DFT results

Crystal & Symmetry & experiment & Functional & V/N [Å³ per atom] \\
\hline
Lu$_{2}$Al$_{2}$GaN$_{5}$ & R-3m, #166 & - & PBE0 & 10.5 \\
AuBe & P213 & volume 12.71 Å³/atom (diffraction) & r2SCAN+SOC & 12.8 \\